Calculated properties

IrRh₃ in Pm3̄m, no. 221
functional: PBEsol+DMFT
calculated band gap: 0.00 eV

NaAgMnTe₂ in Cm, no. 8, external pressure of 1 GPa
functional: r²SCAN
electron effective mass: 1.10 m_0

Mn₂Ni₃AlS₈ in R3̄m, no. 166
functional: rMS-RPBEl
net spin moment: 0.47 μB per atom

TaMnIr₆ in P4/mmm, no. 123, collinear up-up-down state
functional: WC
remark: doubtful
energy difference ΔE with respect to the FM-initialised solution: 56.28 meV per Mn atom

C20H16 in P-1, at 3 GPa
functional: r2SCAN+D3(BJ)
remark: doubtful: the cell isn't fully relaxed
volume per atom: 7.8 A^3/atom
experimental value: C20H16 (P-1) at ambient pressure: volume 9.36 Å³/atom (143 K, diffraction)

C₁₈H₁₆S₂ in P2₁/c, no. 14
functional: r2SCAN+D3(BJ)
unit-cell parameter a: 12.10 Å
unit-cell parameter b: 7.872 Å
c-axis lattice parameter: 7.786 Å
crystal density: 1.399 g/cm3
mean nearest-neighbour (NN) spacing: 1.191 Å
lattice parameter β (conventional cell): 108.4 degrees

TaNb₆ in I4/mmm, no. 139
functional: r2SCAN+SOC
volume per atom: 18.0 A^3/atom

Sb₃Se₄ in R3̄m, no. 166
functional: r2SCAN+D3(BJ)
ΔH_f: -0.18 eV/atom

plutonium trichloride in P6₃/mmc, no. 194
functional: r²SCAN
remark: doubtful: the cell is unstable against strain in DFT
elastic constant C11: 34.35 GPa
elastic constant C12: 102.8 GPa
elastic constant C13: 33.81 GPa
elastic constant C33: 145.6 GPa
elastic constant C44: 11.74 GPa

Ru₅CoNi₂ in I4/mmm, no. 139, external pressure of 16 GPa
functional: GGA-PBEsol
net spin moment: 0.21 μB per atom

Y₂ScIrIn₃Sn₂ in Amm2, no. 38
functional: r²SCAN
volume per atom: 23.5 A^3/atom

AlIn₂Se₃ in P1, no. 1
functional: PBEsol+D3
calculated smallest direct gap: 0.910 eV

CuCrO4 in Cmcm, +1.6% uniaxial strain along [100]
functional: HLE17
remark: doubtful: this method may have relaxed the cell to another structure than the given one
calculated band gap: 0.00 eV

InGa2P2Sb in Imm2
functional: GGA-PBEsol
D(E) averaged from about 0.2 eV below to about 0.2 eV above E_F: 0.018 states/eV per atom

C2Cl4N3P in Cmcm, -1% uniaxial strain along [001]
functional: r2SCAN+rVV10
electron effective mass: 3.78 m_0

ErAgTe₂ in P4̄2₁m, no. 113, external pressure of 4 GPa
functional: PBEsol+U
maximum local spin moment: 2.959 μ_B

UMn2Ge2 in I4/mmm, +3.6% biaxial strain in the (001) plane
functional: GGA-PBEsol
lattice strain Δd/d_0 of the (001) planes: -4.035 %

MgCdHg₂S₄ in R3m, no. 160
functional: r²SCAN
crystal density: 5.516 g/cm3
mean nearest-neighbour (NN) spacing: 2.517 Å
unit-cell parameter a: 4.143 Å
c-axis lattice parameter: 40.48 Å
average distance from the S site to its 4 nearest neighbors: 2.536 Å

La₃BiSe₂ in P3̄m1, no. 164, external pressure of 1 GPa
functional: LAK
D(E) averaged from about 0.2 eV below to about 0.2 eV above E_F: 0.460 states/eV per atom

Cd₂FeHgTe₄ in Pmm2, no. 25
functional: HISS
calculated band gap: 1.83 eV

C₂H₄P₄ in Cc, no. 9, external pressure of 1.5 GPa
functional: HSE06+D3
unit-cell parameter a: 5.709 Å
unit-cell parameter b: 13.96 Å
c-axis lattice parameter: 7.505 Å
crystal density: 1.701 g/cm3
mean nearest-neighbour (NN) spacing: 1.452 Å
minimum distance from P to its nearest neighbors: 1.405 Å

Hg3ZnS2Se2 in Cmm2
functional: HSE
calculated smallest direct gap: 0.661 eV
median photon energy hν for optical transitions: 4.334 eV

Cu6SnO8 in Fm-3m
functional: BLYP
D(E) averaged from about 0.4 eV below to about 0.4 eV above E_F: 0.447 states/eV per atom

rhombohedral perovskite potassium niobate, -4.5% biaxial strain parallel to (112̄0)
functional: DD-RSH-CAM
calculated smallest direct gap: 5.623 eV